monoclinic RbPbAsO$_4$ (P2$_1$/m); r2SCAN+rVV10; mean atomic volume: 17.7 Å3/atom
RaSr2O3 (P-3m1); HSE06 hybrid DFT; calculated bandgap: 4.00 eV
orthorhombic barium indium antimonide Ba$_5$In$_2$Sb$_6$ (Pbam); r2SCAN+rVV10; mean atomic volume: 38.0 Å3/atom
rhombohedral InSiTe$_3$ (R-3), temperature: 300; Boltzmann equation in r2SCAN+rVV10; average κ$_L$ at 300 K (BTE, r2SCAN): 1.86 W/m·K; lattice thermal conductivity along the least conductive direction at 300 K (BTE, r2SCAN): 0.84 W/m·K; max-to-min anisotropy ratio of the phonon thermal conductivity at 300 K from r²SCAN BTE calculations: 2.82; average phonon linewidth-to-frequency ratio at 300 K from the Boltzmann transport equation with r2SCAN: 2.21 %; relative coherence contribution to the lattice thermal conductivity at 300 K (BTE, r2SCAN): 5.65 % [measured: InSiTe3 (P-3): thermal conductivity = 0.75 W/(m K) (polycrystal, 95% dense, 295 K, laser flash)]
tetragonal Ba$_3$Yb$_2$O$_5$Te (P4/mmm); r2SCAN meta-GGA; shear modulus G: 36 GPa; elastic modulus: 93 GPa
monoclinic magnesium cadmium zinc telluride Mg$_2$CdZn$_2$Te$_5$ (C2), temperature: 300; r2SCAN+rVV10; c-axis lattice thermal conductivity at 300 K from the Boltzmann transport equation with r2SCAN: 6.12 W/m·K
orthorhombic scandium selenide ScSe$_3$ (Cmcm); rev-vdW-DF2; mean atomic volume: 21.1 Å3/atom
tetragonal intermetallic K$_5$Au$_4$Cd$_4$ (I4/m); r2SCAN meta-GGA; E$_f$: -0.24 eV atom⁻¹